PBEsol predicts that BaBi2O6 (space group P-31m) has an energy of formation of -1.47 eV per atom.
In experiments on CuInO2 (R-3m), the volume is 13.60 Å³/atom (diffraction). r2SCAN+D4+SOC predicts that delafossite copper indium oxide (space group R-3m) has a volume of 13.6 Å³ per atom.
RPA@PBEsol gives MnCo2Pb (space group Fm-3m) (remark: doubtful: it includes the strain energy of another functional's geometry) an energy of formation of 0.16 eV per atom.
MACE-MPA-0 (machine-learned potential) predicts that Cd3ZnSe3Te (space group Cm) (+0.75% uniaxial strain along [100]) has a volume of 30.1 Å³ per atom.